formula  symmetry  case  functional  remark  result  experiment
ScPtNS  P4/mmm  -  DFT (r2SCAN)  -  volume 14.3 Å³/atom  -
LuInCr₂O₈  P3̄m1  -  DFT-PBEsol  -  lowest optical phonon at the zone centre (negative if imaginary) -27.80 cm⁻¹; mean electronic relative permittivity 4.640; long-wavelength refractive index (mean over directions) 2.154  -
ScCu2O4  I41/a  -  MACE-MPA-0 (machine-learned potential)  -  formation energy -1.74 eV/atom  -
C₁₂H₁₂Br₄CuN₂  P1̄  biaxially strained by +1.6% in the (100) plane  r2SCAN+D3(BJ)  -  volume 12.2 Å³/atom  unstrained C12H12Br4CuN2 (P-1): volume 12.62 Å³/atom (120 K, diffraction)
GeCl₃  R3̄  3 GPa  HSE06+D3  -  lattice constant a 5.961 Å; lattice constant c 20.03 Å; density 2.893 g/cm³; mean distance to the nearest neighbour 2.110 Å; shortest distance from Ge to its first shell of neighbours 2.110 Å; longest distance from Ge to its first shell of neighbours 2.110 Å  -
tausonite (SrTiO₃)  -  biaxially strained by -2.4% in the (111) plane  DFT-PBEsol  -  volume 11.4 Å³/atom  unstrained SrTiO3 (Pm-3m): volume 11.85 Å³/atom (diffraction)
Li2BeSn  F-43m  -  SevenNet-0 (machine-learned potential)  -  shear modulus (Hill average) 13.79 GPa; Young's modulus (Hill average) 38.67 GPa; elastic constant C11 80.47 GPa; elastic constant C12 58.54 GPa; elastic constant C44 16.07 GPa; Poisson's ratio (Hill average) 0.402  -
ZrPtGe2  P4/nmm  -  DFT-PBEsol  -  volume 17.0 Å³/atom  -
Ga₅AlP₂As₄  Pmm2  -  GW (G0W0 from PBE)  -  calculated band gap 1.87 eV  -
AlPd2Cu  P4/mmm  -  EAM (force field)  doubtful: it relaxed to a cell whose proportions differ from the given one's by over 8%  elastic constant C44 60.56 GPa; Poisson's ratio (Hill average) 0.359; longitudinal speed of sound in a polycrystal 4.761 km/s; transverse speed of sound in a polycrystal 2.232 km/s; elastic Debye temperature 306.2 K  -
InGa5P6  Pmm2  -  PET-OMat-S (machine-learned potential)  -  formation energy -0.38 eV/atom  -
In₂Al₅P₃As₄  R3m  2 GPa  GFN1-xTB (tight binding)  -  volume 22.2 Å³/atom  -
Sc4TiTe3  Pm-3m  -  DFT-PBEsol  doubtful  net magnetic moment 0.16 μB/atom  -
Mg₄HgSe₅  R3̄m  fixed Mg₄HgS₅ cell  DFT-PBEsol  -  onset of strong absorption (10 per μm) 2.678 eV; reflectance at 589 nm 30.11 %; refractive index at 589 nm 3.426; extinction coefficient at 589 nm 0.126; refractive index at 193 nm 2.261; extinction coefficient at 193 nm 2.519  -
Ba2BiSb3S8  Cm  -  rev-vdW-DF2  -  mean electron effective mass 0.32 m_e  -
TiNi6Ge  P4/mmm  -  hybrid DFT (HSE06)  -  formation energy -0.34 eV/atom  -